First-principles data

hexagonal close-packed lutecium | DFT (PBE) | mean atomic volume: 29.1 Å³ per atom; vs experiment: volume = 29.50 Å³/atom (diffraction)